Calculated properties

BEEF-vdW run on monoclinic AgCu4F8 in No. 12, neutral fluorine vacancy (site 1 of 3), 26-atom supercell (remark: doubtful: the average over energy may be far from the value at the Fermi level itself, and can even change the other way) finished: density of electronic states g(E) within roughly 0.4 eV on either side of the Fermi level = 0.389 states/eV per atom, spin polarization around the Fermi energy = -72.04 %
r²SCAN run on tetragonal Ni9SiSb2 in No. 123, neutral antimony antisite on the silicon site, 48-atom supercell finished: density of electronic states g(E) within roughly 0.4 eV on either side of the Fermi level = 0.681 states/eV per atom
GGA-PBEsol run on Ba2FeWO6 in Fm-3m finished: density of electronic states g(E) within roughly 0.4 eV on either side of the Fermi level = 0.260 states/eV per atom, spin polarization around the Fermi energy = -99.68 %, maximum atom-resolved spin moment = 3.651 μ_B; vs experiment: Ba2FeWO6 (I4/m): ordered moment 3.49 μB (for Fe, 10 K, neutron powder diffraction)
AM05 run on InGa2Te4 in I-4, neutral Te vacancy, 35-atom cell finished: density of electronic states g(E) within roughly 0.4 eV on either side of the Fermi level = 0.236 states/eV per atom
GGA-PBEsol run on trigonal Zr6PtGe2 in No. 157, neutral platinum self-interstitial, 27-atom supercell finished: density of electronic states g(E) within roughly 0.4 eV on either side of the Fermi level = 0.879 states/eV per atom
rev-vdW-DF2 run on trigonal Sr9In3O2 in No. 164, neutral indium antisite on the strontium site (12-fold site), 28-atom supercell finished: density of electronic states g(E) within roughly 0.4 eV on either side of the Fermi level = 0.758 states/eV per atom
AM05 run on tetragonal Zr5Se4 in No. 87 finished: density of electronic states g(E) within roughly 0.4 eV on either side of the Fermi level = 0.658 states/eV per atom
vdW-DF3-opt1 run on TiNb2TaC4 in P4/mmm, W substituting for Ti, 25% W finished: density of electronic states g(E) within roughly 0.4 eV on either side of the Fermi level = 0.349 states/eV per atom
r²SCAN+SOC run on tetragonal Ag3Cu in No. 129, zinc atom occupying a silver lattice site (site 3 of 3), 1-in-24 replacement finished: density of electronic states g(E) within roughly 0.4 eV on either side of the Fermi level = 0.284 states/eV per atom
HSE run on orthorhombic La2Pd4AuSb3 in No. 21, lithium atom occupying a palladium lattice site (site 2 of 3), 1-in-12 replacement finished: density of electronic states g(E) within roughly 0.4 eV on either side of the Fermi level = 0.301 states/eV per atom
r²SCAN+D3(BJ) run on HfTaS2Te2 in P3m1, neutral Ta interstitial, 24-atom cell finished: density of electronic states g(E) within roughly 0.4 eV on either side of the Fermi level = 0.344 states/eV per atom
LDA run on A15 V3Pd, gallium atom occupying a palladium lattice site, with 25% gallium finished: density of electronic states g(E) within roughly 0.4 eV on either side of the Fermi level = 1.166 states/eV per atom